First-principles data

potassium tetrafluoroaurate (KAuF4) (space group I4/mcm, tetragonal) | GGA-PBE | D_calc: 4.642 g/cc | average distance from each atom to its closest neighbor: 2.097 Å | a-axis length: 6.229 Å | cell parameter along the c axis: 11.51 Å | K-site bond length averaged over the 8 nearest neighbours: 2.785 Å; vs lab value: density 5.07 g/cm³ (KBrF4 type, powder, X-ray density), a = 5.99, c = 11.38 Å (KBrF4 type, X-ray powder diffraction)
Na9Sn4 (space group Cmcm, orthorhombic) | r2SCAN+rVV10 | average volume per atom: 27.5 A^3/atom; vs lab value: volume 28.99 Å³/atom (diffraction)
Zn5Se4Te (space group I-4m2) | PET-OMat-S+D3(BJ) (machine-learned potential) | formation energy per atom: -0.59 eV atom⁻¹
ordered ZnS0.5Se0.5 (space group R3m, rhombohedral), -0.8% uniaxial strain along [0001] | SevenNet-0 (machine-learned potential) | strain energy: 0.403 meV/atom | longitudinal stress in uniaxial tension (+) or compression (−): -0.736 GPa
CrFeO3 (space group R32), +0.75% biaxial strain in the (11-20) plane | PW91 | largest atomic spin magnetic moment: 3.800 μ_B
CaCl2-type CaBr2 (space group Pnnm), +2.4% biaxial strain in the (100) plane | GGA-PBEsol | average volume per atom: 32.6 A^3/atom; vs lab value: unstrained CaBr2 (Pnnm): volume 32.74 Å³/atom (diffraction)
galena (PbS) (space group Fm-3m) | GW (G0W0 from PBE) | theoretical E_gap: 0.71 eV; vs lab value: band gap 0.41 eV (direct)
Li2CdSiSe4 (space group I-4, tetragonal) | GGA-PBE | Hill shear modulus: 14.58 GPa | Young's modulus E in the Hill approximation: 38.12 GPa | elastic stiffness constant C11: 46.42 GPa | elastic stiffness constant C12: 22.47 GPa | elastic stiffness constant C13: 28.38 GPa
Na2Al2SiSb (space group P4mm, tetragonal) | PET-OMat-S (machine-learned potential) | formation energy per atom: -0.14 eV atom⁻¹
Ba2CaZr3O9 (space group P-3m1) | r²SCAN | electron effective mass: 0.52 mₑ
Ni5Cu3Sn4 (space group P3m1, trigonal) | GGA-PBE (remark: doubtful: it includes the strain energy of another functional's geometry) | formation energy per atom: -0.03 eV atom⁻¹
CoCu2Al2 (space group R3m, rhombohedral), +1% biaxial strain in the (0001) plane | EAM (force field) | strain energy: 1.208 meV/atom | mean in-plane normal stress in the tension-positive convention: 1.415 GPa